Calculated properties

We ran r2SCAN meta-GGA on the (111) surface of Hf8ON2 (C2/m) and found that its surface energy is 2.19 J/m2.
When KYSiS4 (P21) is calculated with PBEsol ΔSCF, scaled to measurement, the energy of the first 4f→5d absorption band of Ce³⁺ is 2.90 eV and the 5d-to-4f radiative transition energy of trivalent cerium is 2.58 eV.
We ran r2SCAN meta-GGA on rhombohedral Zr3WOs3(41-50) (R-3, rhombohedral) and found that its surface energy is 2.61 J/m2.
We ran r2SCAN+rVV10 on tetragonal ScGaTeO6 (P4_2nm, tetragonal) and found that its m*_DOS,e is 0.42 m_e, its valence-band DOS effective mass is 1.77 m_e, its minimum interband spacing to the next-higher band over near-edge electron states is 0.72 eV, its smallest principal value of the conduction-band effective mass tensor is 0.42 m_e, its largest principal value of the conduction-band effective mass tensor is 0.43 m_e and its energy separation between the CBM and the opposite-spin conduction band edge is 0.00 eV.
We ran r2SCAN meta-GGA on Zr2B2Cl (P63/mmc) and found that its average volume per atom is 13.7 Å³ per atom.
We ran r2SCAN meta-GGA on trigonal Bi2MgO6 (P-31m, trigonal) and found that its theoretical density is 7.71 g/cm3, its decomposition energy ΔEd (compound minus competing phases) is 119 meV/atom and its crystal binding energy relative to isolated atoms is 3.87 eV atom⁻¹.
When orthorhombic LaSc3O5 (Cmcm, orthorhombic) is calculated with r2SCAN meta-GGA, the total magnetic moment per atom is 0.00 μB per atom.
When monoclinic RbAuCl4(11-3) (C2/c, monoclinic) is calculated with r2SCAN+rVV10, the surface energy is 0.22 J/m2.
When Th3SiS8 (I-42m) is calculated with r2SCAN+rVV10, the theoretical density is 5.68 g/cm3, the decomposition energy ΔEd (compound minus competing phases) is 107 meV/atom and the crystal binding energy relative to isolated atoms is 5.87 eV atom⁻¹.
When triclinic La8Ti7IrNb7MoO48 (P1, triclinic) is calculated with r2SCANh, the enthalpy of formation is -3.27 eV atom⁻¹.
When trigonal NiIr2O6 (P321, trigonal) is calculated with r2SCAN meta-GGA, the average volume per atom is 9.9 Å³ per atom.
When cubic Nb6IrSn (Pm-3, cubic) is calculated with r2SCAN meta-GGA, the compression modulus is 197 GPa.
When LuRhO3 perovskite(111) is calculated with r2SCAN meta-GGA (remark: may be polar), the surface energy is 1.99 J/m2.
We ran r2SCAN+rVV10 on tetragonal Cs2NaCaH5 (I4mm, tetragonal) and found that its theoretical E_gap is 2.07 eV.
When hexagonal YNi4Zn (P-6m2, hexagonal) is calculated with r2SCAN meta-GGA, the average volume per atom is 13.7 Å³ per atom.
We ran r2SCAN meta-GGA on Ca3YbS4 (Pmmm) and found that its total magnetic moment per atom is 0.00 μB per atom.
When tetragonal MoNi14Si(101) (P4/mmm, tetragonal) is calculated with r2SCAN meta-GGA (remark: on the MoNi7 side of (101), with the saddle 0.23 eV below the gas), the r²SCAN barrier height Eb for dissociative chemisorption of gaseous NH3 is 0.00 eV.
We ran r2SCAN meta-GGA on GeAs (Cmc21) and found that its theoretical density is 4.60 g/cm3 and its crystal binding energy relative to isolated atoms is 3.43 eV atom⁻¹. In the lab, GeAs (tetragonal high-pressure phase (distorted NaCl), quenched, I4mm) shows a density of 6.1 g/cm³ (X-ray density).
When monoclinic LiNbO2F2(100) (P2_1/c, monoclinic) is calculated with HSE06, with the vacuum from r2SCAN+rVV10, the EA (HSE06, most stable surface) is 4.11 eV.
When Th3P4-type Th3As4 is calculated with r2SCAN+rVV10, the theoretical density is 9.47 g/cm3, the decomposition energy ΔEd (compound minus competing phases) is -120 meV/atom and the crystal binding energy relative to isolated atoms is 6.04 eV atom⁻¹.
We ran r2SCAN meta-GGA on monoclinic Ag4Au4In (C2/m, monoclinic) and found that its enthalpy of formation is -0.08 eV atom⁻¹.
When cubic Mg16Al13(100) (I-43m, cubic) is calculated with r2SCAN meta-GGA, the work function is 3.99 eV.
When Ba2Ac5As3S4 (I4/mmm) is calculated with r2SCAN meta-GGA, the total magnetic moment per atom is 0.00 μB per atom.
We ran r2SCAN+rVV10 on cubic LiMgRhSn (F-43m, cubic) and found that its compression modulus is 101 GPa.
We ran HSE06 hybrid DFT on orthorhombic KBTeO5 (Pna2_1, orthorhombic) and found that its theoretical E_gap is 4.12 eV.
When FeRhAl2 (I4/mmm) is calculated with r2SCAN meta-GGA, the theoretical density is 6.81 g/cm3, the decomposition energy ΔEd (compound minus competing phases) is 30 meV/atom, the crystal binding energy relative to isolated atoms is 5.00 eV atom⁻¹ and the DOS at the Fermi level is 0.23 per eV per atom.
We ran r2SCAN+rVV10 on (NH4)2C2O4·H2O (Pba2) and found that its enthalpy of formation is -0.86 eV atom⁻¹.
We ran HSE06, as a correction to r2SCAN on the (001) surface of Cs2Li2SeS (P4/nmm) and found that its HSE06 ionisation potential (IP) for the lowest-energy facet is 2.61 eV and its electron affinity (EA) from the HSE06 hybrid functional is -0.84 eV.
We ran r2SCAN meta-GGA on cubic LaB6 (Pm-3m, cubic) and found that its theoretical density is 4.73 g/cm3, its crystal binding energy relative to isolated atoms is 6.50 eV atom⁻¹ and its DOS at the Fermi level is 0.113 per eV per atom. When LaB6 (Pm-3m) is measured, the density is 4.72 g/cm³ (cubic, CsCl type) and the cohesive energy is 6.249 eV per atom (atomisation enthalpy at 298 K, laser-induced fluorescence).
We ran r2SCAN+U+rVV10 on trigonal Ba2NiF6 (P-3m1, trigonal) and found that its average volume per atom is 14.1 Å³ per atom.
We ran DFT (PBEsol) on B-Nb2O5 (C2/c) and found that its enthalpy of formation is -2.70 eV atom⁻¹. In experiments on Nb2O5 (phase not stated), the formation enthalpy is -463.2 kcal/mol (298 K).
We ran r2SCAN meta-GGA on rhombohedral Co5Ga2Ge2 (R-3m, rhombohedral) and found that its theoretical density is 8.53 g/cm3, its crystal binding energy relative to isolated atoms is 4.15 eV atom⁻¹ and its DOS at the Fermi level is 0.531 per eV per atom.